[r²SCAN] tetragonal BiIn4Sb2Se (space group I-42m), +2% biaxial strain in the (100) plane: lowest optical phonon at the zone centre (negative if imaginary) = 34.52 cm⁻¹
[HSE06] monoclinic ordered LiAlSe1.5Te0.5 (space group C2): theoretical smallest direct gap = 3.525 eV
[r2SCAN-L] orthorhombic AlB3P2Sb2 (space group Cmm2): volume = 17.1 Å³/atom
[PET-OMat-S+D3(BJ) (machine-learned potential)] orthorhombic ordered Sn0.5Si0.5O2 (space group Cmmm), at 10 GPa: volume = 9.7 Å³/atom
[GGA-PBEsol] monoclinic AlNaS2 (space group C2/c), on the lattice of InAlS2: theoretical band gap = 2.77 eV
[AM05] monoclinic Hg3NBr3 (space group Pm): volume = 25.9 Å³/atom
[SevenNet-0 (machine-learned potential)] cubic BiAu4Ca4Sb3 (space group P-43m): volume = 27.1 Å³/atom
[GGA-PBEsol] cubic SnCoFeV (space group F-43m): bulk modulus = 205 GPa
[GGA-PBEsol] hexagonal Al2Ti6C (space group P-62m) (remark: without LO-TO splitting): highest zone-center phonon frequency = 574 cm-1
[PET-OMAD-S (machine-learned potential)] CsRbAu2 (space group P4/mmm) (remark: without LO-TO splitting): highest zone-center phonon frequency = 87 cm-1
[HSE06] BaS2 (space group Immm), +2.4% biaxial strain in the (010) plane: lattice constant a = 5.520 Å, lattice constant b = 5.514 Å, lattice constant c = 6.191 Å, density = 3.550 g/cm³, mean distance to the nearest neighbour = 2.475 Å, shortest distance from S to its first shell of neighbours = 2.089 Å; vs expt.: unstrained BaS2 (YbS2 type, C2/c): density = 3.84 g/cm³ (single crystal, X-ray density, X-ray diffraction)
[HSE06] VP (space group I41md): volume = 12.8 Å³/atom; vs expt.: VP (P63/mmc): volume = 13.62 Å³/atom (diffraction)